DFT results

CsKH$_6$HfO$_6$ (R3, #146); r²SCAN; formation energy: -1.82 eV/atom
Pb$_2$TiSnO$_6$ (I4mm, #107); MACE-MPA-0 (machine-learned potential); formation energy: -1.99 eV/atom
ordered Sn$_{0.25}$Si$_{0.75}$O$_2$ (Immm, #71); LDA (remark: doubtful: it includes the strain energy of another functional's geometry); formation energy: -2.74 eV/atom
AlNbC$_2$ (P6$_3$mc, #186); PBEsol; formation energy: 0.09 eV/atom
TaNbCN (Cm), Cm order with 62% unlike pairs; PBE; formation energy: -0.73 eV/atom
BaTiS$_3$ (barium titanium sulfide) (Amm2, #38); PBEsol; formation energy: -1.69 eV/atom
Mn$_4$CoC$_2$P (I4/mcm, #140); PBE; formation energy: -0.04 eV/atom
HfZr$_3$S$_2$Se$_6$ (Pm, #6); r²SCAN+rVV10 (remark: doubtful: it includes the strain energy of another functional's geometry); formation energy: -1.64 eV/atom
TaSiGe (F222, #22); PBE; formation energy: -0.28 eV/atom
zinc-blende BP (F-43m); r²SCAN; formation energy: -0.49 eV/atom; vs experimental value: formation enthalpy = -115.5 kJ/mol (298 K, fluorine combustion calorimetry)
Ga$_2$SbI (P-6m2, #187); PET-OMAD-S (machine-learned potential) (remark: doubtful: it includes the strain energy of another functional's geometry); formation energy: 0.00 eV/atom
ScBi$_2$FeO$_6$ (C2/m, #12); PBEsol; formation energy: -1.71 eV/atom
BaCaYPO6 (F-43m); MACE-MPA-0 (machine-learned potential); formation energy: -2.86 eV/atom
YSi$_2$TaO$_8$ (I-4m2, #119); LDA (remark: doubtful: it includes the strain energy of another functional's geometry); formation energy: -3.32 eV/atom
ordered Mg$_{0.5}$Zn$_{0.5}$Te (P-4m2, #115); LDA; formation energy: -0.60 eV/atom
VNiSi (F-43m, #216); PBE (remark: doubtful: it includes the strain energy of another functional's geometry); formation energy: -0.32 eV/atom